First-principles data

With r²SCAN+D3(BJ), we obtain for trigonal ZrSn2S2Se4 (P3m1, no. 156) (uniaxial [0001] strain of +1.2%) a volume per atom of 25.3 Å³ per atom.

With DFT-HSE06, we obtain for A15 Ta3Au (Pm-3n) (+1% biaxial strain in the (001) plane, other dimensions held) a near-Fermi-level density of states (DOS, window half-width ≈ 0.2 eV) of 1.071 states/eV per atom, an elastic strain energy of 5.559 meV atom⁻¹ and an average in-plane stress (tensile positive) of 5.043 GPa.

Calculations on monoclinic InGeI2Br (Cm, no. 8) with DFT-HSE06 yield a calculated VBM–CBM gap of 2.06 eV.

In the lab, PbS (Fm-3m) shows a volume of 26.06 Å³/atom (250 K, diffraction). With DFT (LDA), we obtain for rock-salt PbS a volume per atom of 25.0 Å³ per atom.

Calculations on monoclinic Cu2Al2Se3S (C2, no. 5) with DFT-r2SCAN yield a formation enthalpy of -0.81 eV/atom.

Calculations on CaClI (C2/m) (-3% uniaxial strain along [001]) with rVV10 yield a volume per atom of 33.5 Å³ per atom.

Calculations on monoclinic CsLiO2Cl (Cm, no. 8) with DFT-r2SCAN (remark: doubtful: two programs disagree under PBEsol) yield a lattice parameter c of 8.066 Å.

As measured, unstrained Cs2MgH4 (Pnma) has a volume of 23.59 Å³/atom (diffraction). With DFT (LDA), we obtain for Cs2MgH4 (I4/mmm) (+0.8% uniaxial strain along [100]) a volume per atom of 17.7 Å³ per atom.

With DFT-r2SCAN, we obtain for tetragonal Pt5Ag4 (I4/mmm, no. 139) a density of 16.26 g cm⁻³, a nearest-neighbor distance averaged over all atoms of 2.807 Å, a cell parameter a of 8.563 Å, a lattice parameter c of 3.920 Å and an average distance between Pt and its 12 nearest neighbours of 2.824 Å.

Calculations on cubic Li4HF3 (Pm-3m, no. 221) (+1.5% [110]/[001] shear strain) with PBEsol+D3(BJ) yield a calculated VBM–CBM gap of 6.89 eV.

Calculations on orthorhombic Sr2ZnO3 (Immm, no. 71) with DFT-PBEsol (remark: doubtful) yield a CBM effective mass of 0.39 m₀.

With DFT-HSE06, we obtain for monoclinic CdZn3TeSe3 (Pm, no. 6) a cell parameter a of 5.919 Å, a b-axis lattice constant of 4.184 Å, a lattice parameter c of 8.376 Å, a density of 5.388 g cm⁻³, a nearest-neighbor distance averaged over all atoms of 2.522 Å and a lattice parameter β (conventional cell) of 90.19 °.

With r²SCAN+D3(BJ), we obtain for tetragonal Li3PS4 (I-42m, no. 121) (keeping the Li3PSe4 lattice) a lowest zone-centre optic mode frequency (negative when imaginary) of 106.8 cm^-1, a direction-averaged optical dielectric constant of 3.644, an isotropically averaged refractive index n(λ → ∞) of 1.909 and an optical birefringence (extraordinary minus ordinary) of 0.033.

Calculations on tetragonal NbWRu6Si4 (I4/mmm, no. 139) (under 2 GPa) with DFT-PBEsol yield a volume per atom of 13.1 Å³ per atom.

With DFT-PBEsol, we obtain for monoclinic NaAgBe2Sb2 (C2/m, no. 12) a volume per atom of 20.1 Å³ per atom.

With DFT-r2SCAN, we obtain for Pt4AlGa3Ge4 (P-43m) (+1% uniaxial strain along [001]) a near-Fermi-level density of states (DOS, window half-width ≈ 0.4 eV) of 0.292 states/eV per atom, an elastic strain energy of 0.260 meV atom⁻¹ and a uniaxial stress (tension positive) of 0.496 GPa.

With DFT-r2SCAN, we obtain for hexagonal BaMgOPo (P63mc, no. 186) ((0001) in-plane biaxial strain of +3%, no out-of-plane cell relaxation) (remark: without LO-TO splitting) a highest optical phonon frequency at Γ of 622 cm^-1.

With rVV10, we obtain for hexagonal F (P63/m, no. 176) (under 2 GPa) a lowest zone-centre optic mode frequency (negative when imaginary) of -83.02 cm^-1.

Calculations on monoclinic CaTl2Cl4 (C2/m, no. 12) with DFT-PBEsol yield a density of 4.807 g cm⁻³, a nearest-neighbor distance averaged over all atoms of 2.823 Å, a cell parameter a of 13.25 Å, a b-axis lattice constant of 4.033 Å, a lattice parameter c of 8.596 Å and a lattice parameter β (conventional cell) of 117.4 °.

With AM05, we obtain for AlB2-type ZrB2 (uniaxial [1-100] strain of -2.4%) a calculated VBM–CBM gap of 0.00 eV.

Calculations on CsRbLi4BiSb (Pmm2) (at 4 GPa) with DFT-r2SCAN yield a lowest zone-centre optic mode frequency (negative when imaginary) of 46.97 cm^-1.

Calculations on BaSr3Bi2O (Immm) with DFT-r2SCAN yield a CBM effective mass of 0.24 m₀.

With DFT-HSE06, we obtain for monoclinic AgCuGa2Te3S (Cm, no. 8) a calculated VBM–CBM gap of 0.61 eV.

In the lab, RbCuO (I4/mmm) shows a volume of 22.04 Å³/atom (diffraction). Calculations on tetragonal RbCuO (I4/mmm, no. 139) with PET-OMAD-S (machine-learned potential) yield a volume per atom of 21.4 Å³ per atom.

Calculations on tetragonal BaTiRuAs2 (I-4m2, no. 119) with DFT-PBEsol yield a calculated VBM–CBM gap of 0.00 eV.

Calculations on monoclinic YGa2AlN4 (Pm, no. 6) with DFT-HSE06 yield a calculated VBM–CBM gap of 2.57 eV.

With DFT-PBEsol, we obtain for monoclinic Cu5Au (C2/m, no. 12) (remark: without LO-TO splitting) a highest optical phonon frequency at Γ of 241 cm^-1.

With GFN1-xTB (tight binding), we obtain for tetragonal ordered Ga0.2Al0.8As (I-4m2, no. 119) a θD from the mean sound velocity of 308.9 K.

Calculations on tetragonal NbCu2Al3 (P4/mmm, no. 123) (keeping the NbPd2Al3 lattice) with TM yield a near-Fermi-level density of states (DOS, window half-width ≈ 0.2 eV) of 0.406 states/eV per atom.

Calculations on InScAl3N5 (R3m) (+1.2% uniaxial strain along [0001]) with DFT (LDA) yield a volume per atom of 12.0 Å³ per atom.

With DFT-HSE06, we obtain for RbLiBr2 (Immm) a calculated VBM–CBM gap of 5.43 eV.

With DFT-HSE06, we obtain for cubic NaCaAs (F-43m, no. 216) (remark: doubtful: it includes the strain energy of another functional's geometry) a formation enthalpy of -0.96 eV/atom.